DFT results

hexagonal gadolinium oxide (P-3m1), +0.5% biaxial strain in the (0001) plane; rigid-ion Morse (force field); average volume per atom: 14.9 Å³/atom; vs lab value: unstrained Gd2O3 (Ia-3): volume 15.70 Å³/atom (diffraction)
vanadium (Im-3m); DFT (PBEsol); average volume per atom: 13.1 Å³/atom; vs lab value: volume 13.73 Å³/atom (diffraction)
BiTe (Fm-3m), +1% biaxial strain in the (110) plane; DFT (LDA); average volume per atom: 32.7 Å³/atom; vs lab value: unstrained BiTe (Fm-3m): volume 33.85 Å³/atom (diffraction)
C15 Rh2Lu (Fd-3m); DFT (PBEsol); average volume per atom: 16.7 Å³/atom; vs lab value: volume 16.99 Å³/atom (diffraction)
HgCdSTe (P4/mmm), at 4.5 GPa; RPBE; average volume per atom: 23.9 Å³/atom
tantalum niobium molybdenum oxide (TaNbMo2O11) (R3m); PET-OMat-S+D3(BJ) (machine-learned potential); average volume per atom: 15.8 Å³/atom
magnesium zinc oxide (Mg2ZnO3) (C2/m), -3% biaxial strain in the (010) plane; DFT (PBEsol); average volume per atom: 9.2 Å³/atom
GeSb2Te4 (R-3m); LAK; average volume per atom: 32.0 Å³/atom
rock-salt SnS (Fm-3m); LDA+SOC; average volume per atom: 23.1 Å³/atom; vs lab value: volume 24.39 Å³/atom (diffraction)
Ge3Hf3N8 (P-6); DFT (PBE); average volume per atom: 15.0 Å³/atom
scandium copper indium oxide (ScCu2InO4) (P-3m1), +3% biaxial strain in the (0001) plane; DFT (r2SCAN); average volume per atom: 13.9 Å³/atom
Li-Pd-Al compound LiPdAl2 (Fm-3m); revPBE; average volume per atom: 14.6 Å³/atom; vs lab value: volume 13.81 Å³/atom (diffraction)